First-principles data

Crystal, Symmetry, System, lab value, Method, Remark, Result
rhombohedral Sb2Te3, "R-3m, #166", -, "a = 4.264 Å (rhombohedral layered (R-3m), hexagonal cell), density 6.52 g/cm³", r2SCAN+D3(BJ), -, lattice parameter a 4.280 Å; c 30.92 Å; density ρ 6.360 g cm⁻³; mean nearest-neighbour distance 3.032 Å; average interlayer spacing 10.31 Å
GaB2N2As, "Cm, #8", "neutral N monovacancy (4-fold site), 36-atom simulation cell", -, revPBE+D3(BJ), -, max. atomic spin moment ms 0.068 Bohr magnetons
KTiPBr2, "P-6m2, #187", "Se atom occupying a P lattice site, 1 out of 7", -, DFT (PBE), -, density of states within about 0.4 eV of the Fermi energy 0.274 states/eV per atom
ordered In0.2Ga0.8As, "Imm2, #44", -, -, SevenNet-l3i5 (machine-learned potential), without LO-TO splitting, highest optical phonon frequency at Γ 233 cm⁻¹
antiperovskite Ca3NBi, -, -, volume 23.36 Å³/atom (diffraction), r2SCAN+rVV10, -, atomic volume 23.3 Å^3/atom
SrSnS2, "P21/c, #14", "(0 1 0) face, d_slab = 17.5 Å", -, DFT (r2SCAN), -, electron affinity 2.17 eV
In2Al2GaAs5, C2, -, -, DFT-LDA, -, hole conductivity effective mass (directional harmonic mean) 0.119 m_0; mixing enthalpy with respect to C2 In2Ga3As5 and C2 In2Al3As5 1.067 meV atom⁻¹
NiCrO4, "Cmcm, #63", -, -, DFT (PBEsol), -, max. atomic spin moment ms 1.388 Bohr magnetons
CoZnOS, "P3m1, #156", -, -, DFT (PBEsol), -, lattice parameter a 3.437 Å; c 5.683 Å; density ρ 4.923 g cm⁻³; mean nearest-neighbour distance 2.039 Å; shortest nearest-neighbor distance 1.947 Å
ordered PtGe0.5Si0.5, "Pmc21, #26", -, -, DFT (PBE), -, lattice parameter a 3.700 Å; b 6.083 Å; c 5.744 Å; density ρ 12.61 g cm⁻³; mean nearest-neighbour distance 2.449 Å; shortest nearest-neighbor distance 2.405 Å
ordered Hg0.5Zn0.5Te, "P3m1, #156", "(11-20) face, d_slab = 8.9 Å", -, hybrid DFT (HSE06), -, electron affinity 3.62 eV
TiSiN2O, "Cc, #9", -, -, DFT (PBEsol), -, atomic volume 14.1 Å^3/atom
VMoN2, P-3m1, "(10-10) surface, 4.9 Å film", -, DFT-LDA, -, density of states within about 0.2 eV of the Fermi energy 0.544 states/eV per atom
In2GaAs3, "I-4m2, #119", "neutral In monovacancy, 30-atom simulation cell, with respect to the elemental phases", -, DFT (PBEsol), -, E_form 3.08 eV
stishovite (SiO2), -, "(1 1 0) face, d_slab = 5.9 Å", "bulk SiO2 (P42/mnm): optical gap 8.75 eV (single crystal, 290 K, optical absorption threshold)", HSE06@PBE, -, calculated VBM–CBM gap 6.17 eV
HgZnSSe, "P3m1, #156", -, -, rSCAN, doubtful: it includes the strain energy of another functional's geometry, formation energy from the elements -0.54 eV per atom
TaTiSi2, Cmmm, "(100) surface, 5.4 Å film", -, revPBE, doubtful, density of states within about 0.2 eV of the Fermi energy 0.878 states/eV per atom
ScInGa2O6, R3, -, -, DFT (PBEsol), -, mean clamped-ion dielectric constant 4.641
Zr3Si3N8, "R3, #146", "neutral interstitial N, 28-atom simulation cell", -, DFT (r2SCAN), -, max. atomic spin moment ms 0.098 Bohr magnetons
rock-salt MgS, "Fm-3m, #225", "(0 0 1) face, d_slab = 15.7 Å", -, DFT (PBE), -, electron affinity 2.73 eV
KHg2, "Imma, #74", "Na atom occupying a K lattice site, 1 out of 8", -, optB88-vdW, doubtful: it includes the strain energy of another functional's geometry, energy of substitution 0.13 eV
Janus PtSSe, P3m1, "sheet, 3 layers", -, PBE+D3(BJ), -, energy of cleavage 0.76 J/m^2
ordered GaP0.25As0.75, "R3m, #160", "neutral interstitial Ga, 32-atom simulation cell, with respect to the elemental phases", -, PET-OMat-S (machine-learned potential), -, E_form 2.55 eV
Li2Pd4ZnSn, "R-3m, #166", "In atom occupying a Zn lattice site, 1 out of 4", -, DFT-LDA, -, density of states within about 0.4 eV of the Fermi energy 0.385 states/eV per atom